[DFT (r2SCAN)] Cu2ZnSnS4 (space group Pmn21), Ga substituting for Sn, 1 in 4: lattice constant a = 7.537 Å, lattice constant b = 6.592 Å, lattice constant c = 6.279 Å, mean distance from the doped site to its 4 nearest neighbours = 2.299 Å, change in volume per atom = -1.652 %
[DFT (r2SCAN)] Ni3In (space group P63/mmc), Pd substituting for In, 1 in 6: lattice constant a = 5.257 Å, lattice constant c = 4.184 Å, mean distance from the doped site to its 12 nearest neighbours = 2.592 Å, change in volume per atom = -1.137 %
[DFT-PBEsol] Mg₃Sc₄Se₈ (space group C2/m, monoclinic): lattice constant a = 10.78 Å, lattice constant b = 10.77 Å, lattice constant c = 7.609 Å
[DFT (r2SCAN)] ordered Sn₀.₁₈₇₅Ge₀.₇₅Si₀.₀₆₂₅ (space group P3m1, trigonal), Al atom occupying a Sn lattice site (AlSn) (site 2 of 3), 1/9 substitution: lattice constant a = 4.091 Å, lattice constant c = 27.13 Å, mean distance from the doped site to its 4 nearest neighbours = 2.459 Å, change in volume per atom = -1.058 %
[DFT (r2SCAN)] AgBiP₂S₆ (space group P1̄, triclinic): lattice constant a = 6.456 Å, lattice constant b = 7.348 Å, lattice constant c = 9.812 Å [expt.: a = 6.383, b = 7.144, c = 9.537 Å (single crystal, 298 K, single-crystal X-ray diffraction, on the paper's own axes)]
[DFT (r2SCAN)] β-tungsten monoboride: lattice constant a = 3.161 Å, lattice constant b = 8.454 Å, lattice constant c = 3.097 Å [expt.: a = 3.135, b = 8.454, c = 3.066 Å (on the paper's own axes)]
[DFT-PBEsol] Hf4TiV2N7 (space group R3m), Nb substituting for Hf (site 4 of 4), 25% Nb (remark: not the ground state; doubtful): lattice constant a = 3.075 Å, lattice constant c = 52.06 Å, mean distance from the doped site to its 6 nearest neighbours = 2.207 Å, change in volume per atom = -1.352 %
[DFT (r2SCAN)] AsGa₄N₃ (space group Cm, monoclinic): lattice constant a = 12.58 Å, lattice constant b = 3.374 Å, lattice constant c = 5.885 Å